DFT results

Compound & Space group & Case & observed & Method & Volume [Å³ per atom] \\
\hline
Ba2Rh4Ga2AsP & Amm2, #38 & - & - & r²SCAN & 21 \\
BaCaIrAgN & Imma, #74 & - & - & r²SCAN & 22 \\
Cu5InSb & P4/mmm & - & - & WC & 15 \\
Au2C & P63/mmc & - & - & MS-B86bl & 14 \\
Pd3Te2 (palladium telluride) & R32, #155 & - & - & r²SCAN & 21 \\
WAgPtNi intermetallic & I-4m2, #119 & - & - & PET-OMat-S (machine-learned potential) & 15 \\
Ba2MgSb2 & Cmc21 & - & - & PET-MAD-S 1.6 (machine-learned potential) & 39 \\
Hg4SSeTe2 & P3m1, #156 & - & - & r²SCAN & 32 \\
Ga3AlP2Sb2 & P3m1, #156 & - & - & r²SCAN & 24 \\
K3Ga3SeS2Te3 & P1, #1 & - & - & rVV10 & 29 \\
Zn4SeS3F4 & P1, #1 & - & - & PET-MAD-S 1.6+D3(BJ) (machine-learned potential) & 19 \\
Cd2SnPbAs4 & I-42m & - & - & DFT-LDA & 28 \\
Cu2ZnGeTeS3 & Cm, #8 & - & - & r²SCAN & 20 \\
AuCu intermetallic & Pm-3m, #221 & - & AuCu (P4/mmm): volume 14.39 Å³/atom (diffraction) & r²SCAN & 14 \\
L12 Pd3Sn & Pm-3m, #221 & +0.75% biaxial strain in the (111) plane & unstrained Pd3Sn (Pm-3m): volume 15.71 Å³/atom (diffraction) & PET-OMAD-S (machine-learned potential) & 16 \\
Zr3ScV4Ge4 (zirconium scandium vanadium germanide) & I4mm, #107 & - & - & GGA-PBEsol & 16 \\